{"compound": "ordered Mg0.5Cd0.5SiP2", "space_group": "I-4, No. 82", "method": "r2SCAN", "volume [Å³/atom]": 21}
{"compound": "Cs6C32Te9", "space_group": "Imm2, No. 44", "method": "r2SCAN+rVV10", "energy of formation [eV/atom]": -0.3}
{"compound": "BiMgTaO6", "space_group": "P-421m", "method": "r2SCAN", "energy of formation [eV/atom]": -2.2}
{"compound": "TaO (tantalum(II) oxide)", "space_group": "Pm-3m, No. 221", "system": "(1 0 0) surface plane", "method": "PBEsol", "surface energy [J/m2]": 1.9}
{"compound": "SrMnGe", "space_group": "P4/nmm", "method": "r2SCAN+rVV10", "net moment [μB/atom]": 1.4}
{"compound": "Sr10Ni5O19", "space_group": "Immm", "system": "neutral O vacancy, O-rich", "method": "r2SCAN", "defect formation energy [eV]": 0.5}
{"compound": "Ti2TaMo3Ru", "space_group": "Pnma, No. 62", "method": "r2SCAN", "bulk modulus [GPa]": 220}
{"compound": "Hf2TaPbB4", "space_group": "Immm", "method": "r2SCAN", "calculated band gap [eV]": 0.0}
{"compound": "V7Si16", "space_group": "F222", "method": "r2SCAN", "remark": "the magnetic order is undecided", "net moment [μB/atom]": 0.0}
{"compound": "TiNi12Si3", "space_group": "Im-3m", "method": "r2SCAN", "energy of formation [eV/atom]": -0.4}
{"compound": "LiMg2InTe4", "space_group": "I-42m, No. 121", "method": "the study of doping limits (r2SCAN+rVV10, against HSE06's band edges)", "p-type doping limit above the valence-band top [eV]": 0.89, "n-type doping limit below the conduction-band bottom [eV]": 0.82, "lower doping limit [eV]": 0.82}
{"compound": "Mg11Cd6Zn12GeSe30", "space_group": "P1, No. 1", "method": "HSEsol", "calculated band gap [eV]": 1.3}
{"compound": "Mg32OTe31", "space_group": "P-43m, No. 215", "method": "r2SCAN+rVV10", "energy of formation [eV/atom]": -1.1}
{"compound": "ScRuSi", "space_group": "P-62m", "method": "PBEsol", "energy of formation [eV/atom]": -1.0}
{"compound": "epsilon-Fe3Ge", "method": "r2SCAN", "energy of formation [eV/atom]": 0.0}
{"compound": "Ni3Pt5", "space_group": "P-3m1, No. 164", "method": "r2SCAN", "shear modulus [GPa]": 86, "Young's modulus [GPa]": 230}
{"compound": "Nb2Co3Al", "space_group": "P63/mmc, No. 194", "method": "r2SCAN", "mean energy of a set of vacancies [eV]": 2.34}
{"compound": "RuO2 (ruthenia)", "space_group": "I-42d, No. 122", "method": "r2SCAN", "volume [Å³/atom]": 15, "experiment": "RuO2 (P42/mnm): volume 10.46 Å³/atom (diffraction)"}
{"compound": "Fe2NiGa", "space_group": "F-43m", "method": "r2SCAN", "bulk modulus [GPa]": 178}
{"compound": "ordered Sn0.5Si0.5O2", "space_group": "I41/amd, No. 141", "method": "HSE06", "calculated least direct gap [eV]": 4.24, "calculated band gap with spin-orbit coupling [eV]": 4.24}
{"compound": "Cu14Hg3Si7Se24(1 1 1) slab", "space_group": "P1, No. 1", "method": "r2SCAN", "surface energy [J/m2]": 0.2}
{"compound": "Cs2Hg", "space_group": "P42/mnm", "method": "r2SCAN", "net moment [μB/atom]": 0.0}
{"compound": "Na6MgScAl3SnO12", "space_group": "C2, No. 5", "method": "r2SCAN", "shear modulus [GPa]": 87, "Young's modulus [GPa]": 214}
{"compound": "Rb2KMg2F7", "space_group": "I4/mmm, No. 139", "method": "r2SCAN+rVV10", "calculated band gap [eV]": 7.5}
{"compound": "Li2GeSe3", "space_group": "Cc, No. 9", "method": "r2SCAN+rVV10", "bulk modulus [GPa]": 32}
{"compound": "Ag2HgGeTe4", "space_group": "P-42m", "method": "r2SCAN+rVV10", "energy of formation [eV/atom]": -0.1}
{"compound": "ordered Cd0.6Zn0.4Te0.2Se0.8", "space_group": "Imm2, No. 44", "method": "r2SCAN+rVV10", "bulk modulus [GPa]": 55}
{"compound": "NaBa3PS3Br4", "space_group": "P63, No. 173", "method": "r2SCAN+rVV10", "volume [Å³/atom]": 33}
{"compound": "Li4Ca3Si2N6", "space_group": "C2/m, No. 12", "method": "r2SCAN", "density [g/cm³]": 2.87, "energy above competing phases [meV/atom]": -28, "cohesive energy [eV/atom]": 4.53}
{"compound": "BeCo2Al6O12", "space_group": "R-3m, No. 166", "method": "HSE06, on the structure from r2SCAN+U, of the electrons alone, at long wavelengths", "refractive index": 1.783, "birefringence": 0.014}
{"compound": "LuScAs2", "space_group": "I41/amd, No. 141", "method": "r2SCAN", "density [g/cm³]": 7.07, "energy above competing phases [meV/atom]": 11, "cohesive energy [eV/atom]": 5.16, "states at Fermi level [per eV per atom]": 0.10}
{"compound": "Nd12ScMg45", "space_group": "R-3m, No. 166", "method": "r2SCAN", "volume [Å³/atom]": 26}